* TaNi7As2 (No. 139), (1 0 0) slab, 3.7 Å thick film: r²SCAN surface formation energy 1.82 J/m²
* CaO3, (010) film, about 9 Å thick, with S for the outermost O: r²SCAN ionisation energy 6.30 eV
* boron phosphide (No. 136): GGA-PBEsol formation energy from the elements -0.29 eV per atom; vs experiment: BP (F-43m): formation enthalpy = -115.5 kJ/mol (298 K, fluorine combustion calorimetry)
* Ni2InO4 (No. 141), point defect S_O, substituted fraction x = 1/16: r²SCAN-L (remark: doubtful: it includes the strain energy of another functional's geometry) substitutional energy 2.09 eV
* beta-MoSi2 (P6222), Se substituting for Mo, 1 in 9: r²SCAN (remark: doubtful: the result may have an error that comes from the set-up or the analysis) average distance from the dopant site to its 10 nearest neighbors 2.682 Å
* Cu3SbTeS3 (No. 8): GGA-PBEsol calculated bandgap 0.00 eV
* HgZn2Se2Te (P3m1), neutral Se-on-Hg antisite, 24-atom cell, from the pure elements: r²SCAN formation energy 1.91 eV
* lithium orthoniobate (No. 31), (0 1 0) slab, 11.2 Å thick film: HISS ionisation energy 8.12 eV
* beta-silver gallium oxide, (0 1 0) slab, 10.6 Å thick film: r²SCAN+rVV10+SOC (remark: doubtful: it includes the strain energy of another functional's geometry) surface formation energy 1.36 J/m²
* YScIrNi (F-43m), (110) surface, 6.9 Å film: MACE-MPA-0 (machine-learned potential) surface formation energy 1.17 J/m²
* Ca2Rh3Zn (No. 166), point defect Li_Zn, substituted fraction x = 1/4: r²SCAN length of lattice vector a 5.410 Å, unit cell dimension c 12.53 Å, average distance from the dopant site to its 6 nearest neighbors 2.640 Å, per-atom volume change ΔV/V0 0.137 %
* MgB2C2 (No. 58), (0 0 1) slab, 8.3 Å thick film: GGA-PBEsol surface formation energy 2.69 J/m²
* K2CdCl4 (No. 12), (1 0 0) slab, 5.7 Å thick film: r²SCAN electron affinity χ 1.72 eV
* BaAu2Si (No. 141), (1 1 0) slab, 9.4 Å thick film: DFT-LDA E_vac − EF 3.35 eV
* grattarolaite (Fe3PO7) (No. 160), point defect F_O (3-fold site), dopant: F, 14.3%: HSE (remark: not the ground state; doubtful) calculated widest gap in the density of states around EF 1.422 eV, calculated E_LUMO − E_HOMO 1.422 eV
* Cu2SiS2Se (Imm2), (010) surface, 11.0 Å film: HSE calculated smallest direct gap 1.480 eV